Calculated properties

Within HSE06+D3, monoclinic C₂H₁₂Ga₂N₂ (space group No. 14) (+2.25% shear strain between [001] and [010]) is found to have a calculated smallest valence-to-conduction band gap at the same k-point of 6.109 eV, an E(ε) − E(0) of 0.069 meV per atom and a τ_shear of 0.185 GPa.

Within PBEsol, tetragonal MnCoZn₂ (space group No. 139) (at 3 GPa) (remark: doubtful) is found to have a magnetocrystalline anisotropy per atom (positive favours an easy axis over an easy plane) of 0.091 meV per atom and a MAE per unit volume (positive for easy-axis anisotropy) of 1.209 MJ/m³.

Within r2SCAN, rhombohedral BaNi₃ (space group No. 166) is found to have a density of states within about 0.2 eV of the Fermi energy of 0.818 states/eV per atom and a ⟨vF⟩ of 3.147 10⁵ m/s.

hexagonal HfPdNiAl (space group No. 187) was studied in r2SCAN, where its density of states within about 0.2 eV of the Fermi energy equals 0.557 states/eV per atom and its relative energy vs. the P3̄m1 polymorph equals 13.39 meV per atom.

Within MS-B86bl, CrBi4Te7 (space group C2/m) is found to have a net magnetization of 0.33 μB/atom.

UBi2O6 (space group P-3m1) (+1.5% biaxial strain in the (0001) plane, other dimensions held) was studied in DSH, where its calculated electronic band gap equals 3.44 eV.

Within r2SCAN, orthorhombic Cs₂MgSi (space group No. 63) is found to have a formation enthalpy of -0.01 eV per atom.

tetragonal U₂RhTl₈ (space group No. 123) was studied in HSE06, where its net magnetization equals 0.50 μB/atom.

tetragonal CrNi₁₂Sn₃ (space group No. 123) was studied in optPBE-vdW, where its density of states within about 0.4 eV of the Fermi energy equals 0.819 states/eV per atom, its spin polarization near the Fermi level equals 26.91 % and its maximum site-projected spin moment equals 1.613 Bohr magnetons.

Tl2SnSe3 (space group P-1) was studied in SOGGA, where its hole effective mass mh* harmonically averaged over directions equals 0.315 mₑ.

monoclinic YSc₂Ga₃N₆ (space group No. 8) was studied in PBEsol, where its atomic volume equals 11.1 Å³/atom.

ScHfAs (space group P4/nmm) (on the lattice of ScHfSb) was studied in r2SCAN, where its elastic stiffness c33 equals 116.7 GPa, its elastic stiffness c44 equals 42.45 GPa, its Poisson's ratio (Voigt–Reuss–Hill average) equals 0.221, its longitudinal wave speed cL in a polycrystal equals 3.877 km s⁻¹, its shear sound speed (polycrystalline) equals 2.321 km s⁻¹ and its Debye temperature (elastic) equals 269.4 K.

tetragonal InScAl₂N₄ (space group No. 119) was studied in optB86b-vdW, where its electron band mass equals 0.51 mₑ.

KAuCdSe2 (space group P2/c) was studied in PET-MAD-S 1.6 (machine-learned potential), where its atomic volume equals 28.8 Å³/atom.

Sc5Ni (space group C2/m) (at 8 GPa) was studied in BLYP, where its density of states within about 0.2 eV of the Fermi energy equals 1.201 states/eV per atom.

monoclinic C₂H₃AuClN (space group No. 11) was studied in SevenNet-l3i5+D3(BJ) (machine-learned potential), where its lowest Γ-point phonon frequency excluding acoustic modes (imaginary reported as negative) equals 32.00 1/cm.

monoclinic TiSi₂O₆ (space group No. 5) (+2.4% uniaxial strain along [010]) was studied in PBEsol, where its atomic volume equals 15.1 Å³/atom.

tetragonal SbSeO (space group No. 139) was studied in PBEsol, where its formation enthalpy equals -0.70 eV per atom.

Zn4SSeTe2 (space group I-42m) was studied in PBEsol, where its energy at which optical absorption first reaches 10 per micrometre equals 2.517 eV, its R(589 nm) equals 27.86 %, its refractive index at 589 nm equals 3.219, its extinction coefficient k at 589 nm equals 0.216, its refractive index at 193 nm equals 1.741 and its extinction coefficient k at 193 nm equals 2.405.

orthorhombic Ni₄In (space group No. 74) was studied in r2SCAN, where its atomic volume equals 12.3 Å³/atom.

rhombohedral In₂PbMnCl₆ (space group No. 148) was studied in MACE-MPA-0 (machine-learned potential), where its formation enthalpy equals -1.11 eV per atom.

Within LDA, β-ZrSi (space group No. 63) is found to have an atomic volume of 17.0 Å³/atom. In experiments on it, the volume is 17.49 Å³/atom (diffraction).

Within PBEsol, Co9AgCu2 (space group P-1) (-1.5% biaxial strain in the (001) plane) is found to have an atomic volume of 11.0 Å³/atom.

Within HSE06, monoclinic SrTaO₂ (space group No. 12) (remark: doubtful: it includes the strain energy of another functional's geometry) is found to have a formation enthalpy of -1.77 eV per atom.

ScInSi2O7 (space group Imma) (-3% biaxial strain in the (001) plane, other dimensions held) was studied in PBEsol, where its electron band mass equals 0.51 mₑ.

Cr3Co4Sn2 (space group P-3m1) was studied in PBEsol (remark: not the ground state), where its formation enthalpy equals 0.14 eV per atom.

Within HSE06, monoclinic Hf₂Te (space group No. 12) (+1% biaxial strain in the (001) plane) is found to have a density of states within about 0.4 eV of the Fermi energy of 0.477 states/eV per atom, an E(ε) − E(0) of 2.525 meV per atom and a direction-averaged in-plane stress σip (positive for tension) of 1.635 GPa.

hexagonal KCdGeO₃F (space group No. 187) (on the lattice of KSrGeO3F) was studied in vdW-DF, where its electron band mass equals 0.29 mₑ.

triclinic C₄Cl₄S₃ (space group No. 2) (at 4.5 GPa) was studied in r2SCAN+D3(BJ), where its hole effective mass mh* harmonically averaged over directions equals 3.206 mₑ.

hexagonal Mo₄GaPbC₂ (space group No. 187) (on the lattice of Mo4GaGeC2) was studied in r2SCAN, where its density of states within about 0.2 eV of the Fermi energy equals 0.497 states/eV per atom.

Mg2V2O7 (space group P-1) (+1% uniaxial strain along [010]) was studied in HSE06, where its atomic volume equals 12.2 Å³/atom. In experiments on unstrained Mg2V2O7 (P-1), the volume is 12.13 Å³/atom (diffraction).

Within GFN1-xTB (tight binding), InAl3P3As (space group P3m1) is found to have an elastic stiffness c44 of 23.40 GPa, a Poisson's ratio (Voigt–Reuss–Hill average) of 0.317, a theoretical Vickers hardness (Hv, empirical model) of 4.308 GPa, a longitudinal wave speed cL in a polycrystal of 5.653 km s⁻¹, a shear sound speed (polycrystalline) of 2.927 km s⁻¹ and a Debye temperature (elastic) of 344.7 K.